compound  space group  case  functional  remark  result  measured
Ba2WO5  Pnma  Pt substituting for W, 1 in 4  DFT (PBEsol)  -  net spin moment of the cell 2 μB; largest spin moment on one atom 0.602 μB  -
hexagonal Ca2Cu3Ge  #194  neutral missing copper atom (VCu), 36-atom cell, from the pure elements  DFT (PBEsol)  -  formation energy 0.90 eV  -
pyrite-type iridium(IV) oxide  -  -  DFT (PBEsol)  -  density of states within about 0.4 eV of the Fermi level 0.608 states/eV per atom  -
tetragonal CaAg2SnS4  #121  -  hybrid DFT (HSE06)  -  computed widest gap near the Fermi level 2.116 eV; computed gap between filled and empty levels 2.116 eV  -
Ca2Pt4ZnSn3  P-4m2  neutral Zn interstitial, 30-atom cell  r2SCAN+SOC  -  density of states within about 0.4 eV of the Fermi level 0.431 states/eV per atom  -
monoclinic strontium titanium trioxide (SrTiO3)  #11  (010) surface plane, 5.8 Å film  hybrid DFT (HSE06)  -  electron affinity 1.19 eV  SrTiO3 (Pm-3m): electron affinity 3.9 eV
rhombohedral CaIr2RhAl4  #166  -  hybrid DFT (HSE06)  -  density of states within about 0.4 eV of the Fermi level 0.146 states/eV per atom  -
monoclinic ZrReSe4  #12  2D slab, 1 layer  hybrid DFT (HSE06)  doubtful: it includes the strain energy of another functional's geometry  formation energy -0.82 eV/atom  -
orthorhombic Sn2CdTe3  #69  -  hybrid DFT (HSE06)  -  computed band gap 0.00 eV  -
Hf7TaC6N2  Cm  neutral Ta-on-Hf antisite (site 6 of 7), 48-atom cell  DFT (PBEsol)  -  density of states within about 0.4 eV of the Fermi level 0.223 states/eV per atom  -
BaSr3Pd  I4mm  (100) surface, 9.1 Å film  DFT (PBEsol)  -  density of states within about 0.2 eV of the Fermi level 0.693 states/eV per atom  -
tetragonal Pd3Al  #140  neutral missing aluminum atom (VAl), 32-atom cell  r2SCAN+SOC  -  density of states within about 0.4 eV of the Fermi level 0.604 states/eV per atom  -
NdBr3  Cmcm  -  rVV10  -  lattice constant a 4.173 Å; lattice constant b 12.59 Å; lattice constant c 9.178 Å; density 5.291 g/cm³; mean distance to the nearest neighbour 2.993 Å; mean spacing of the layers 6.293 Å  a = 4.11, b = 12.65, c = 9.16 Å (on the paper's own axes), density 5.3 g/cm³ (orthorhombic, 298 K)
rhombohedral RhPt2Sn4  #166  (10-11) surface plane, 3.6 Å film  mBEEF  doubtful: it includes the strain energy of another functional's geometry  surface energy 0.84 J/m2  -
rhombohedral YCo2Zn  #160  (11-20) surface plane, 8.0 Å film  hybrid DFT (HSE06)  -  density of states within about 0.2 eV of the Fermi level 0.323 states/eV per atom; spin polarisation near the Fermi level 32.42 %; largest spin moment on one atom 1.980 μB  -
tetragonal Ti4Pt4GeSi3  #121  -  optB86b-vdW  -  computed widest gap near the Fermi level 0.895 eV; computed gap between filled and empty levels 0.895 eV  -
orthorhombic elemental selenium (Se)  #63  (001) surface plane, 11.3 Å film  hybrid DFT (HSE06)  -  work function 4.83 eV  Se (phase not stated): work function 5.9 eV (clean surface in vacuum)
monoclinic In3PAs2  #8  neutral missing indium atom (VIn) (site 5 of 6), 36-atom cell, from the pure elements  PET-OMat-S (machine-learned potential)  -  formation energy 3.23 eV  -
L12 Pt3In  Pm-3m  (311) surface, 6.0 Å film  DFT (PBEsol)  -  computed band gap 0.00 eV  bulk Pt3In (Cu3Au type, Pm-3m): band gap 0 eV (a metal, no gap)
rhombohedral Pt2Ag3  #166  (10-11) surface plane, 9.6 Å film  optB88-vdW  -  work function 5.04 eV  -
tetragonal Y3Rh2In  #123  -  rev-vdW-DF2  -  density of states within about 0.2 eV of the Fermi level 0.565 states/eV per atom  -
tetragonal Mg5In4Al  #123  -  MS-PBEl  doubtful: it includes the strain energy of another functional's geometry  formation energy -0.11 eV/atom  -
tetragonal ZrV4Ru5  #123  (110) surface plane, 8.4 Å film  hybrid DFT (HSE06)  -  computed band gap 0.00 eV  -
tetragonal La4PdNi  #124  (101) surface plane, 4.7 Å film  HSE03  -  computed band gap 0.00 eV  -
Li2AuSn2  I41/amd  -  PET-OMAD-S (machine-learned potential)  -  formation energy -0.47 eV/atom  -
Ni3CuAl3  R3m  -  DFT (PBEsol)  -  formation energy -0.09 eV/atom  -
C49-titanium disilicide  -  antimony-for-silicon substitution (SbSi) (12-fold site), 1 in 36  r2SCAN+SOC  -  density of states within about 0.4 eV of the Fermi level 0.288 states/eV per atom  -
rhombohedral In2Ga2S3Se  #160  neutral oxygen in an interstitial position (O_i), 32-atom cell, from the pure elements  SevenNet-l3i5+D3(BJ) (machine-learned potential)  -  formation energy -0.23 eV  -
Ga4NP2As  Cm  S substituting for P (site 2 of 4), 1 in 12  DFT (PBEsol)  -  substitution energy 0.19 eV  -
monoclinic Ti3CoAl8  #10  neutral missing aluminum atom (VAl) (site 3 of 5), 24-atom cell, from the pure elements  DFT (LDA)  doubtful: it includes the strain energy of another functional's geometry  formation energy 2.18 eV  -
monoclinic Ca2ZnCdP2  #10  -  DFT (PBEsol)  -  formation energy -0.73 eV/atom  -
Hf2Ta2V3C7  R-3m  Zr substituting for Hf, 25% Zr  DFT (r2SCAN)  -  lattice constant a 3.117 Å; lattice constant c 52.91 Å; mean distance from the doped site to its 6 nearest neighbours 2.300 Å; change in volume per atom 0.352 %  -